1. Rb2PdH2 (I4/mmm): DFT-PBEsol (remark: doubtful) ε∞ (isotropic average) 5.353, directionally averaged long-wavelength refractive index 2.314
2. Mg2SiO4 (Cmc2_1), at 15 GPa: r²SCAN+D3(BJ) ε∞ (isotropic average) 3.041, directionally averaged long-wavelength refractive index 1.744; vs expt.: Mg2SiO4 (forsterite) at ambient pressure: refractive index = 1.67 (at 589 nm, single value for birefringent crystal)
3. Mg2AlGa3O8 (R-3m), shear strain of +3% between the [11-20] and [1-100] directions: r²SCAN+D4 ε∞ (isotropic average) 3.302, directionally averaged long-wavelength refractive index 1.817
4. Zn4SiGeO8 (F-43m): DFT (LDA) ε∞ (isotropic average) 4.199, directionally averaged long-wavelength refractive index 2.049, signed birefringence (nε − nω) 0.000
5. MgHg2TeSSe (P2_1): DFT-r2SCAN (remark: doubtful) ε∞ (isotropic average) 7.726, directionally averaged long-wavelength refractive index 2.780
6. AgBa2TlI6 (R3), fixed KBa2TlI6 cell: DFT-PBEsol ε∞ (isotropic average) 3.865, directionally averaged long-wavelength refractive index 1.966, signed birefringence (nε − nω) -0.033
7. Cd2SiS4 (I-42m), +1% uniaxial strain along [100]: r²SCAN+D4 ε∞ (isotropic average) 4.849, directionally averaged long-wavelength refractive index 2.202
8. LaYNb2O8 (I-4): DFT-PBEsol ε∞ (isotropic average) 4.830, directionally averaged long-wavelength refractive index 2.198, signed birefringence (nε − nω) -0.059
9. NaLiIn2Se4 (I-4): HLE16 ε∞ (isotropic average) 4.280, directionally averaged long-wavelength refractive index 2.069, signed birefringence (nε − nω) 0.079
10. cotunnite-type ZrO2: DFT-r2SCAN ε∞ (isotropic average) 5.763, directionally averaged long-wavelength refractive index 2.401; vs expt.: ZrO2 (phase not stated): electronic permittivity = 4.8 (from refractive index squared), refractive index = 2.19 (average index)
11. Ba2SrLa3N3O3 (Cm): r²SCAN+D3(BJ) ε∞ (isotropic average) 5.749, directionally averaged long-wavelength refractive index 2.398
12. Cd2AlPN4 (Pmn2_1): DFT-PBEsol (remark: doubtful) ε∞ (isotropic average) 5.910, directionally averaged long-wavelength refractive index 2.431
13. delafossite CuAlO2 (R-3m): DFT (LDA) ε∞ (isotropic average) 5.580, directionally averaged long-wavelength refractive index 2.362, signed birefringence (nε − nω) -0.329; vs expt.: electronic permittivity = 3.6 (single crystal, along c, refractive index from interference fringes)
14. Sr2LuBiO6 (Fm-3m): DFT-PBEsol ε∞ (isotropic average) 4.785, directionally averaged long-wavelength refractive index 2.188, signed birefringence (nε − nω) 0.000
15. MgCdZnSe2S (P1): r²SCAN+D3(BJ) ε∞ (isotropic average) 5.323, directionally averaged long-wavelength refractive index 2.307
16. In4S4TeSe (Imm2): r²SCAN+D3(BJ) ε∞ (isotropic average) 4.966, directionally averaged long-wavelength refractive index 2.228